First-principles data

formula, space group, case, measured, functional, atomic volume [Å³/atom]
La2CoSiO6, P4/mmm, -, -, PET-OMat-S (machine-learned potential), 11
tetragonal perovskite BaTiO3, -, under uniaxial strain of +0.5% in the [001] direction, unstrained BaTiO3 (P4mm): volume = 12.85 Å³/atom (diffraction), PET-OMAD-S (machine-learned potential), 13
VN, P63/mmc, +1% biaxial strain in the (0001) plane, unstrained VN (Fm-3m): volume = 8.79 Å³/atom (diffraction), r2SCAN meta-GGA, 9
ordered AlAs0.5Sb0.5, P3m1, biaxially strained by -2% in the (0001) plane, -, WC, 25
Fe2PtPd, Pmmm, -, -, MACE-MPA-0 (machine-learned potential), 14
C, Fd-3m, -, "volume = 5.67 Å³/atom (313 K, diffraction)", PW91, 6
Ag3Cu2Cl5 (silver copper chloride), C2/m, -, -, SevenNet-l3i5 (machine-learned potential), 24
beta-cristobalite-type GeO2, I-42d, -, GeO2 (P42/mnm): volume = 9.26 Å³/atom (diffraction), DFT (PBEsol), 16